## SnGeO4 [I41md]
PBEsol results
remark: without LO-TO splitting
highest optical phonon frequency at Γ: 798 1/cm

## inverse Heusler Mn₂CoSi [F4̄3m, cubic]
r²SCAN results
remark: doubtful
volume: 12.3 Å3/atom

## Ga₄GeS₈ [C2/m, monoclinic]
PBE+D3(BJ) results
theoretical band gap E_g: 0.53 eV

## NaCl-type potassium iodide
PBEsol results
volume: 43.1 Å3/atom
experimental value: volume 43.78 Å³/atom (diffraction)

## h-boron nitride, +2% (0001) biaxial strain
rev-vdW-DF2 results
lattice strain perpendicular to the (0001) planes: 0.326 %

## Sn2SSe [R-3m]
MACE-MPA-0 (machine-learned potential) results
softest optical mode frequency at q = 0 (negative if unstable): 15.33 1/cm

## sodium manganese cobalt oxide Na₁₄MnCoO₉ [P3, trigonal]
r²SCAN results
maximum site-projected spin moment: 4.380 μB

## ScInAl2O6 [R3], -4.5% uniaxial strain along [0001]
PBE results
theoretical lowest direct bandgap: 3.002 eV

## HgCdS2 [P63mc]
HSE06@PBE results
theoretical band gap E_g: 1.12 eV

## zirconium disulfide [P2₁/c, monoclinic]
optB88-vdW results
theoretical band gap E_g: 0.56 eV
experimental value: ZrS2 (C6, P-3m1): band gap 1.68 eV (indirect)

## Nb-Mo-Pt-Al compound Nb₃Mo₃PtAl [R3, rhombohedral]
PET-OMAD-S (machine-learned potential) results
bulk modulus: 203 GPa

## V3Al [Pm-3n], spins ferromagnetic
PBE results
DOS within ~0.2 eV of E_F: 1.804 states/eV per atom
spin polarization near E_F: -0.48 %
maximum site-projected spin moment: 0.229 μB

## cubic Heusler Mn₃Ga, [110] axis strained by +4.5%, remaining dimensions unchanged
PBE results
DOS within ~0.2 eV of E_F: 0.877 states/eV per atom
mean Fermi speed: 1.675 10⁵ m/s
maximum site-projected spin moment: 2.899 μB
experimental value: unstrained Mn3Ga (I4/mmm): ordered moment 3 μB (powder, for Mn, neutron diffraction)

## AuCuNiSn [Pmn21]
MACE-MPA-0 (machine-learned potential) results
remark: without LO-TO splitting
highest optical phonon frequency at Γ: 179 1/cm

## WSiC₂ [P3m1, trigonal], 25% unlike-species pairs, P3m1 ordering
PET-OMat-S (machine-learned potential) results
ΔH_f: 0.21 eV per atom

## zinc-blende SiGe
r²SCAN results
theoretical band gap E_g: 0.78 eV
experimental value: Si0.5Ge0.5 (alloy, amorphous): optical gap 1.45 eV (film, hydrogenated a-Si,Ge:H, about 50 at.% Ge, glow discharge, Tauc plot)